Computed values

DFT (LDA) run on MnFeCo4Ga2 (space group P4/mmm) finished: orbital part of the moment on the most strongly magnetic element = 0.020 Bohr magnetons, isotropic Poisson ratio (VRH) = 0.323, aggregate compressional wave velocity VP = 6.293 km/s, vt (polycrystal) = 3.219 km/s, Debye temperature from elastic constants = 485.5 K
r²SCAN+D3(BJ) run on C2I4O2Pt2 (space group C2/c) (remark: doubtful: the result may have an error that comes from the set-up or the analysis) finished: average electron effective mass = 2.32 m_e
DFT-PBEsol run on Fe2Pd3Ni3 (space group Pm), +1.5% biaxial strain in the (001) plane, other dimensions held (remark: doubtful) finished: strain-induced change in total energy = 7.663 meV/atom
hybrid DFT (HSE06) run on MgPd2Ag (space group P4/mmm) finished: ΔHf = -0.6 eV per atom
WC run on CGe8Si3 (space group P3m1) finished: D(E) averaged from about 0.4 eV below to about 0.4 eV above EF = 0.115 states/eV per atom
hybrid DFT (HSE06) run on SrMnSO6 (space group P312) finished: calculated energy band gap = 3.7 eV
vdW-DF-C09 run on Ta4CrMn3 (space group P4/mmm) finished: D(E) averaged from about 0.2 eV below to about 0.2 eV above EF = 0.641 states/eV per atom, maximum atom-resolved spin moment = 0.001 Bohr magnetons
DFT-PBEsol run on LuGeSi (space group Cmcm), on the lattice of YGeSi finished: avg. NN distance rNN = 2.682 Å, Lu-site bond length averaged over the 10 nearest neighbours = 2.996 Å
DFT (r2SCAN) run on Hf3NbSe8 (space group P-6m2), on the lattice of Mo3NbSe8 finished: D(E) averaged from about 0.4 eV below to about 0.4 eV above EF = 0.351 states/eV per atom
r²SCAN+D3(BJ)+SOC run on IrBiS (space group P213), -3.6% uniaxial strain along [001], other dimensions held finished: average electron effective mass = 0.39 m_e
SevenNet-0 (machine-learned potential) run on Mg3SnZn3O7 (space group R3m) finished: ΔHf = -1.9 eV per atom
WC run on Li2HgGeS2Se2 (space group Fmm2) (remark: doubtful) finished: mh* (harmonic average over directions) = 1.028 m_e
PBE0-1/3 run on Ta4Ir5P5 (space group I-4) finished: calculated minimum direct band gap = 2.905 eV
DFT-PBEsol run on BaAs3 (space group C2/m), +2% uniaxial strain along [001] finished: average volume per atom = 27 A^3/atom
optB88-vdW run on GaPd6Te (space group P4/mmm) finished: average volume per atom = 16 A^3/atom
GW (G0W0@r²SCAN) run on C14H20MnN2S10 (space group P-1) finished: calculated energy band gap = 3.4 eV
DFT (LDA) run on BaIn2SnO6 (space group R-3) finished: calculated minimum direct band gap = 2.374 eV
DFT-PBEsol run on CsAgCdS2 (space group I-4m2) finished: ΔHf = -0.7 eV per atom
PBEsol+D3(BJ) run on ordered AlSeBr0.25Cl0.25I0.5 (space group P1), on the lattice of Al4Te4BrClI2 (remark: doubtful) finished: mh* (harmonic average over directions) = 1.088 m_e
vdW-DF-C09 run on CaTiF6 (space group Fm-3m) finished: average volume per atom = 17 A^3/atom; vs experiment: CaTiF6 (R-3m): volume = 16.99 Å³/atom (diffraction)
rev-vdW-DF2 run on IrTeF (space group P3m1) finished: lowest ω_opt(Γ) (< 0 if imaginary) = 142.0 cm^-1
hybrid DFT (HSE06) run on AgSnGaF6 (space group P3), +1.5% biaxial strain in the (0001) plane, other dimensions held finished: calculated minimum direct band gap = 5.270 eV
PBEsol+DMFT run on Sc3CoAu2 (space group P4/mmm) finished: largest paramagnetic-state d-shell local moment at long times = 0.338 Bohr magnetons, largest instantaneous d-shell magnetic moment = 1.458 Bohr magnetons, ratio of the quasiparticle effective mass to the band mass = 1.194
hybrid DFT (HSE06) run on Y2SiCrO8 (space group I-4) finished: mass per unit volume = 4.732 g cm⁻³, avg. NN distance rNN = 1.762 Å, length of lattice vector a = 4.936 Å, unit cell dimension c = 11.12 Å, Cr-site bond length averaged over the 4 nearest neighbours = 1.634 Å